mBJ gives Nb<sub>2</sub>TaBa<sub>4</sub>LiO<sub>12</sub> (space group I4/mmm, no. 139) a computed electronic band gap of 3.38 eV. r2SCAN+rVV10 predicts that Pt<sub>2</sub>Co<sub>7</sub>Y<sub>3</sub> (space group R-3m, no. 166) has a density of states within about 0.4 eV of the Fermi energy of 0.854 states/eV per atom, a spin polarization ratio near the Fermi energy of -56.04 % and a maximum site-projected spin moment of 1.726 μ_B. MACE-MPA-0 (machine-learned potential) predicts that Hf<sub>2</sub>La<sub>2</sub>O<sub>7</sub> (space group C2/m, no. 12) (remark: without LO-TO splitting) has a top zone-centre optical mode of 707 cm⁻¹. Experiment gives Hf2La2O7 (pyrochlore, Fd-3m) a highest zone-centre phonon of 755 cm⁻¹ (powder, highest Raman-active mode, F2g, Raman spectroscopy). hybrid DFT (HSE06) gives Hg<sub>2</sub>SiTe<sub>4</sub> (space group I-42m, no. 121) an atomic volume of 34.7 Å³ per atom. DFT (PBEsol) gives InFe<sub>4</sub>Ti (space group F-43m, no. 216) (remark: doubtful) a lowest zone-center optical phonon frequency (negative if imaginary) of 163.1 cm⁻¹. r2SCAN+rVV10 predicts that MnSe (space group P-3m1) (+2% biaxial strain in the (0001) plane) has an atomic volume of 24.8 Å³ per atom. In the lab, unstrained MnSe (P63mc) shows a volume of 24.70 Å³/atom (diffraction). PET-MAD-S 1.6 (machine-learned potential) gives HfSiS (space group P4/nmm, no. 129) an atomic volume of 16.6 Å³ per atom. Experiment gives it a volume of 16.52 Å³/atom (diffraction). DFT (r2SCAN) predicts that Mg2AgGaSeS3 (space group Cm) has an atomic volume of 22.9 Å³ per atom.